Simulation summary

[GGA-PBEsol] zinc-blende GaSb in F-43m, at 4 GPa: C44 = 43.24 GPa, νH = 0.297, longitudinal sound speed in the polycrystalline material = 4.401 km s⁻¹, transverse elastic wave velocity in the polycrystal = 2.364 km s⁻¹, Debye temperature ΘD from the average sound velocity = 262.8 K; vs measured: GaSb (F-43m) at ambient pressure: Poisson's ratio = 0.248 (isotropic average of measured elastic constants), longitudinal speed of sound = 4.26 km/s (298 K), transverse speed of sound = 2.52 km/s; GaSb (ZnS type, F-43m) at ambient pressure: C44 = 43.2 GPa (single crystal, adiabatic); GaSb (cubic, F-43m) at ambient pressure: Debye temperature = 269 K (300 K)
[PET-OMAD-S (machine-learned potential)] AgInSe2 in R-3m: C44 = 26.43 GPa, νH = 0.343, longitudinal sound speed in the polycrystalline material = 3.721 km s⁻¹, transverse elastic wave velocity in the polycrystal = 1.817 km s⁻¹, Debye temperature ΘD from the average sound velocity = 218.0 K; vs measured: AgInSe2 (I-42d): longitudinal speed of sound = 3.3 km/s (by ultrasonic resonance interference, on a polycrystal); AgInSe2 (chalcopyrite, I-42d): Debye temperature = 138 K (single crystal); AgInSe2 (tetragonal chalcopyrite, I-42d): transverse speed of sound = 1.515 km/s (ceramic, ultrasonic resonance interference)
[GGA-PBEsol] half-Heusler NiTiGe in F-43m, no. 216: C44 = 99.92 GPa, νH = 0.262, longitudinal sound speed in the polycrystalline material = 6.421 km s⁻¹, transverse elastic wave velocity in the polycrystal = 3.644 km s⁻¹, Debye temperature ΘD from the average sound velocity = 493.9 K
[GGA-PBEsol] B2 AlRh in Pm-3m, no. 221: C44 = 120.3 GPa, νH = 0.297, longitudinal sound speed in the polycrystalline material = 6.500 km s⁻¹, transverse elastic wave velocity in the polycrystal = 3.495 km s⁻¹, Debye temperature ΘD from the average sound velocity = 492.5 K
[GGA-PBEsol] VTaN2 in P-6m2, no. 187: C44 = 253.0 GPa, νH = 0.208, longitudinal sound speed in the polycrystalline material = 7.830 km s⁻¹, transverse elastic wave velocity in the polycrystal = 4.756 km s⁻¹, Debye temperature ΘD from the average sound velocity = 736.9 K
[PET-OMAD-S (machine-learned potential)] akimotoite (MgSiO3) in R-3, no. 148, at a pressure of 6 GPa: C44 = 116.5 GPa, νH = 0.250, longitudinal sound speed in the polycrystalline material = 10.21 km s⁻¹, transverse elastic wave velocity in the polycrystal = 5.891 km s⁻¹, Debye temperature ΘD from the average sound velocity = 950.6 K; vs measured: MgSiO3 (R-3) at ambient pressure: Debye temperature = 943 K (from elastic constants, from the density and sound velocities measured by Weidner and Ito); MgSiO3 (akimotoite, R-3) at ambient pressure: Poisson's ratio = 0.24; MgSiO3 (ilmenite, R-3): transverse speed of sound = 5.9 km/s (298 K, isotropic aggregate (VRH)); MgSiO3 (ilmenite, R-3) at ambient pressure: C44 = 106 GPa (single crystal), longitudinal speed of sound = 10.1 km/s (298 K, isotropic average from elastic moduli)
[GGA-PBEsol] PtZrGe in F-43m, no. 216: C44 = 78.69 GPa, νH = 0.319, longitudinal sound speed in the polycrystalline material = 4.858 km s⁻¹, transverse elastic wave velocity in the polycrystal = 2.504 km s⁻¹, Debye temperature ΘD from the average sound velocity = 311.6 K
[GGA-PBEsol] rock-salt CaO, at a pressure of 4 GPa: C44 = 77.60 GPa, νH = 0.233, longitudinal sound speed in the polycrystalline material = 8.364 km s⁻¹, transverse elastic wave velocity in the polycrystal = 4.933 km s⁻¹, Debye temperature ΘD from the average sound velocity = 689.9 K; vs measured: CaO (Fm-3m) at ambient pressure: C44 = 80.6 GPa (298 K, quoted from Dragoo and Spain), Poisson's ratio = 0.21 (isotropic average of measured elastic constants); CaO (rock salt, Fm-3m) at ambient pressure: longitudinal speed of sound = 8.118 km/s (298 K, Hill average of single-crystal constants, ultrasonic pulse), transverse speed of sound = 4.928 km/s (single crystal, 298 K, Hill average from single-crystal constants, ultrasonic pulse), Debye temperature = 674.9 K (single crystal, 298 K, from elastic constants, Hill average from single-crystal constants)
[PET-MAD-S 1.6 (machine-learned potential)] NaAs3 in R-3m (remark: doubtful: the cell is unstable against strain in DFT): C44 = 1.22 GPa, νH = 0.418, longitudinal sound speed in the polycrystalline material = 2.165 km s⁻¹, transverse elastic wave velocity in the polycrystal = 0.814 km s⁻¹, Debye temperature ΘD from the average sound velocity = 84.58 K
[MACE-MPA-0 (machine-learned potential)] InI in P6_3/mmc, no. 194 (remark: doubtful: it relaxed to a cell whose proportions differ from the given one's by over 8%): C44 = 11.12 GPa, νH = 0.340
[PET-OMat-S (machine-learned potential)] WCu2Pt in P4/mmm: C44 = 57.54 GPa, νH = 0.413, longitudinal sound speed in the polycrystalline material = 4.073 km s⁻¹, transverse elastic wave velocity in the polycrystal = 1.568 km s⁻¹, Debye temperature ΘD from the average sound velocity = 219.1 K
[PET-OMAD-S (machine-learned potential)] Hf2VN3 in P-3m1: C44 = 189.6 GPa, νH = 0.284, longitudinal sound speed in the polycrystalline material = 5.995 km s⁻¹, transverse elastic wave velocity in the polycrystal = 3.291 km s⁻¹, Debye temperature ΘD from the average sound velocity = 500.0 K
[MACE-MPA-0 (machine-learned potential)] Nb2Ti in P-3m1, no. 164: C44 = 32.37 GPa, νH = 0.417, longitudinal sound speed in the polycrystalline material = 4.889 km s⁻¹, transverse elastic wave velocity in the polycrystal = 1.844 km s⁻¹, Debye temperature ΘD from the average sound velocity = 237.9 K
[MACE-MPA-0 (machine-learned potential)] SnInAu2 in P-6m2, no. 187: C44 = 18.03 GPa, νH = 0.407, longitudinal sound speed in the polycrystalline material = 2.779 km s⁻¹, transverse elastic wave velocity in the polycrystal = 1.099 km s⁻¹, Debye temperature ΘD from the average sound velocity = 129.4 K
[GGA-PBEsol] B2 AlRu in Pm-3m, no. 221: C44 = 136.7 GPa, Drude ħω_p (rms average over x, y and z) = 7.858 eV, bulk resistivity × MFP, directional mean = 5.536 10⁻¹⁶ Ω m², νH = 0.275, longitudinal sound speed in the polycrystalline material = 6.821 km s⁻¹, transverse elastic wave velocity in the polycrystal = 3.798 km s⁻¹; vs measured: Poisson's ratio = 0.28 (polycrystal, experimental column of Table 8)
[PET-OMAD-S (machine-learned potential)] AlCuAg in P3m1, no. 156: C44 = 52.65 GPa, νH = 0.299, longitudinal sound speed in the polycrystalline material = 4.875 km s⁻¹, transverse elastic wave velocity in the polycrystal = 2.610 km s⁻¹, Debye temperature ΘD from the average sound velocity = 355.3 K
[PET-OMAD-S (machine-learned potential)] GeSi3 in P3m1, no. 156: C44 = 40.77 GPa, νH = 0.256, empirical-model Hv = 7.296 GPa, longitudinal sound speed in the polycrystalline material = 6.825 km s⁻¹, transverse elastic wave velocity in the polycrystal = 3.909 km s⁻¹, Debye temperature ΘD from the average sound velocity = 471.7 K
[PET-OMAD-S (machine-learned potential)] calcite-type InBO3: C44 = 67.19 GPa, νH = 0.301, longitudinal sound speed in the polycrystalline material = 6.881 km s⁻¹, transverse elastic wave velocity in the polycrystal = 3.673 km s⁻¹, Debye temperature ΘD from the average sound velocity = 557.7 K
[MACE-MPA-0 (machine-learned potential)] AlInO3 in R3m, no. 160: C44 = 102.5 GPa, νH = 0.297, longitudinal sound speed in the polycrystalline material = 7.186 km s⁻¹, transverse elastic wave velocity in the polycrystal = 3.860 km s⁻¹, Debye temperature ΘD from the average sound velocity = 573.1 K
[PET-OMat-S (machine-learned potential)] Nb2TaC3 in P-3m1, no. 164: C44 = 199.7 GPa, νH = 0.263, longitudinal sound speed in the polycrystalline material = 7.242 km s⁻¹, transverse elastic wave velocity in the polycrystal = 4.105 km s⁻¹, Debye temperature ΘD from the average sound velocity = 604.3 K